Calculated properties

Task: estimate the DFT-HSE06 result for ordered Ge₀.₅Si₂.₅C in I4̄, no. 82.
Answer: calculated energy gap 1.21 eV

Q: What does MS1 give for Cd₆SnO₈ in Fm3̄m, no. 225 (remark: doubtful: the gap is so narrow that the bands may be inverted)?
A: The electron band mass is 0.16 mₑ.

Q: What does r2SCAN+D3(BJ) give for MgNbVO₂F₈ in Cm, no. 8 ([100] axis strained uniaxially by +1.2%) (remark: doubtful: two programs disagree under rVV10)?
A: The lattice parameter c is 7.580 angstrom.

Task: estimate the HISS result for Ni₃In₂Sb in P6/mmm, no. 191.
Answer: calculated energy gap 0.00 eV

Task: estimate the DFT (LDA) result for NiCuZnAl in P4mm, no. 99.
Answer: calculated energy gap 0.00 eV

Q: What does GLLB-SC give for ordered ZnS₀.₅Te₀.₅ in P4̄m2, no. 115 ([001] axis strained uniaxially by -1.6%)?
A: The calculated energy gap is 1.85 eV.
In the lab, unstrained ZnS0.5Te0.5 (alloy) shows a band gap of 2.36 eV.

Task: estimate the DFT-r2SCAN result for CsNaMg₂As₂ in P4mm, no. 99.
Answer: ΔHf -0.78 eV/atom

Q: What does DFT-PBEsol give for Li4OBr2 in I4/mmm (+2.25% uniaxial strain along [110]) (remark: without LO-TO splitting)?
A: The top zone-centre optical mode is 522 cm⁻¹.

Q: What does r2SCAN+D3(BJ) give for Zr₃SeS₅ in R3, no. 146?
A: The ΔHf is -1.83 eV/atom.

Q: What does DFT-HSE06 give for Cd3Hg2Se2Te3 in R3m?
A: The calculated smallest valence-to-conduction band gap at the same k-point is 0.232 eV.

Q: What does DFT-PBEsol give for MgHgSi₂As₄ in I4̄, no. 82?
A: The harmonic average of the effective mass of holes over crystal directions is 0.171 mₑ, the VRH shear modulus G is 29.40 GPa, the polycrystalline Young's modulus (Hill) is 76.67 GPa, the second-order elastic constant C11 is 96.44 GPa and the second-order elastic constant C12 is 50.88 GPa.

Q: What does PET-MAD-S 1.6+D3(BJ) (machine-learned potential) give for LuAt₃ in Cmcm, no. 63?
A: The VRH shear modulus G is 10.72 GPa, the polycrystalline Young's modulus (Hill) is 26.66 GPa and the ν (Hill average) is 0.243.

Q: What does AM05 give for AuZnGe in F-43m?
A: The electronic DOS in a window of about ±0.2 eV centered on the Fermi energy is 0.285 states/eV per atom, the Fermi velocity averaged over the Fermi surface is 10.66 10⁵ m/s, the VRH shear modulus G is 15.39 GPa, the polycrystalline Young's modulus (Hill) is 43.88 GPa, the second-order elastic constant C11 is 109.6 GPa and the second-order elastic constant C12 is 93.20 GPa.

Q: What does optPBE-vdW give for YSc₂ in R3̄m, no. 166?
A: The ΔHf is 0.04 eV/atom.

Q: What does DFT-r2SCAN give for RbIn₂TlSe₄ in P6̄m2, no. 187 (under biaxial strain of +2% in the (101̄0) plane)?
A: The lowest optical phonon frequency at Γ (imaginary shown as negative) is 29.49 cm⁻¹, the ⟨ε∞⟩ is 7.571 and the direction-averaged n(0) is 2.752.

Task: estimate the DFT-r2SCAN result for ZnSe in R3m, no. 160 (remark: without LO-TO splitting).
Answer: top zone-centre optical mode 241 cm⁻¹
As measured, ZnSe (zinc blende, F-43m) has a highest zone-centre phonon of 205 cm⁻¹ (powder, 300 K, Raman scattering).

Task: estimate the DFT (LDA) result for Hf₂TaN₃ in C2/m, no. 12.
Answer: V/N 10.8 Å^3/atom

Task: estimate the rigid-ion Morse (force field) result for ordered Sn₀.₇₅Ge₀.₂₅O₂ in P4̄m2, no. 115 (5 GPa).
Answer: V/N 12.2 Å^3/atom

Task: estimate the PET-OMat-S (machine-learned potential) result for stannite Cu₂CdSnS₄ in I4̄2m, no. 121.
Answer: highest Γ-point phonon frequency of the simulation cell 323.6 cm⁻¹

Q: What does PET-OMAD-S (machine-learned potential) give for Cd₃Sn₂Te₅ in C2/m, no. 12?
A: The V/N is 28.3 Å^3/atom.

Q: What does LAK give for FeCo₄Pd in P3m1, no. 156 (in the unit cell of FeCo₄Ni)?
A: The calculated energy gap is 0.00 eV.

Q: What does DFT-r2SCAN give for Sr2PtAuN in P4/mmm?
A: The phonon-limited in-plane resistivity ρab at 300 K is 22.75 uOhm cm, the phonon-limited resistivity along the c axis at 300 K is 6.379 uOhm cm, the λep is 0.238 and the mean free path le of conduction electrons at 300 K is 13.79 nm.

Q: What does DFT-HSE06 give for tetragonal AgInSe₂ ([110] axis strained uniaxially by -4.5%)?
A: The a is 6.032 angstrom, the lattice parameter c is 12.26 angstrom, the ρ_calc is 5.673 g/cc, the average nearest-neighbor distance is 2.610 angstrom, the d_min(Se–first shell) is 2.595 angstrom and the first-shell Se bond distance (max.) is 2.656 angstrom.
Experimentally, unstrained AgInSe2 (chalcopyrite, I-42d) has a = 6.102, c = 11.69 Å (298 K) and a density of 5.81 g/cm³ (X-ray).

Task: estimate the PBEsol+U result for Au2CdGeSe2S2 in P1.
Answer: harmonic average of the effective mass of holes over crystal directions 0.685 mₑ

Q: What does DFT-r2SCAN give for V2MoO8 in Cmm2 (-1% biaxial strain in the (001) plane) (remark: doubtful: two programs disagree under PBEsol)?
A: The lattice parameter c is 4.237 angstrom, the d_min(V–first shell) is 1.577 angstrom and the out-of-plane strain normal to (001) is 2.240 %.
In the lab, V2MoO8 (Cmm2) shows a = 3.62, b = 19.4, c = 4.13 Å (diffraction, on the paper's own axes).

Task: estimate the DFT-PBEsol result for Ti3RhMnCo in I4/mmm.
Answer: net magnetization 0.11 μ_B/atom

Q: What does AM05 give for Be2Zn2S3Se in Pm?
A: The ΔHf is -0.78 eV/atom.

Q: What does DFT-HSE06 give for ZnB₂O₄ in C2/c, no. 15?
A: The calculated smallest valence-to-conduction band gap at the same k-point is 6.805 eV.

Q: What does HSE06+D3(BJ) give for ZnSb₂S in R3m, no. 160?
A: The V/N is 26.0 Å^3/atom.

Q: What does DFT (LDA) give for PbHfO₃ in R3m, no. 160 (under biaxial strain of -0.75% in the (0001) plane)?
A: The V/N is 13.6 Å^3/atom.
As measured, unstrained PbHfO3 (Pbam) has a volume of 14.10 Å³/atom (100 K, diffraction).

Task: estimate the DFT-r2SCAN result for FeCo₂Sn₄ in I4/mmm, no. 139 (remark: doubtful).
Answer: compression modulus 96 GPa

Q: What does PET-OMAD-S (machine-learned potential) give for Cu2HgBrCl2I in P1?
A: The VRH shear modulus G is 7.56 GPa, the polycrystalline Young's modulus (Hill) is 20.15 GPa, the highest Γ-point phonon frequency of the simulation cell is 245.8 cm⁻¹, the ΔE_mix vs. P1 Cu₂HgBr₃I and P1 Cu₂HgCl₃I is 0.233 meV/atom, the ν (Hill average) is 0.333 and the polycrystalline longitudinal sound velocity is 2.356 km/s.